DFT results

## Sr₂HfRuO₆ (space group #12), (100) in-plane biaxial strain of -1%
PBEsol results
volume per atom: 12 A^3/atom

## InGaTe₂ (space group #23), (001) in-plane biaxial strain of +1.2%
PET-MAD-S 1.6 (machine-learned potential) results
volume per atom: 31 A^3/atom

## L10-ordered MnGa
MACE-MPA-0 (machine-learned potential) results
volume per atom: 14 A^3/atom

## Co₂TiAl₄ (space group #8)
r2SCAN results
volume per atom: 13 A^3/atom

## Cu3N (space group Pm-3m)
PBEsol+U results
volume per atom: 14 A^3/atom
measured: volume 13.87 Å³/atom (diffraction)

## SnSiGe₂ (space group #160)
PBE results
volume per atom: 26 A^3/atom

## lanthanum dititanate pyrochlore, (110) in-plane biaxial strain of +3%
PET-MAD-S 1.6+D3(BJ) (machine-learned potential) results
volume per atom: 13 A^3/atom
measured: unstrained La2Ti2O7 (P21): volume 12.65 Å³/atom (diffraction)

## AlGa₃P₄ (space group #215), (001) in-plane biaxial strain of +1.5%
GFN1-xTB (tight binding) results
volume per atom: 23 A^3/atom

## HfSiC₂ (space group #186)
PBEsol results
volume per atom: 13 A^3/atom

## iron(II) oxide (space group #225), +4.5% uniaxial deformation along [111]
PBEsol results
volume per atom: 10 A^3/atom
measured: unstrained FeO (Fm-3m): volume 10.12 Å³/atom (298 K, diffraction)

## Ca₂MgH₄Bi₂O₁₀ (space group #2)
MACE-MPA-0 (machine-learned potential) results
volume per atom: 13 A^3/atom

## BiVAl2O6 (space group R3)
PBE results
volume per atom: 11 A^3/atom

## Pb4S3Se (space group R-3m), -1.5% biaxial strain in the (0001) plane
MACE-MPA-0 (machine-learned potential) results
volume per atom: 28 A^3/atom

## Al₃PAs₂ (space group #119), +0.75% uniaxial deformation along [100]
PBE+D3(BJ) results
volume per atom: 22 A^3/atom

## WMoSi4 (space group P2), -2.4% biaxial strain in the (001) plane
PBEsol results
volume per atom: 13 A^3/atom

## GaAl₃P₃As (space group #160)
LDA results
volume per atom: 21 A^3/atom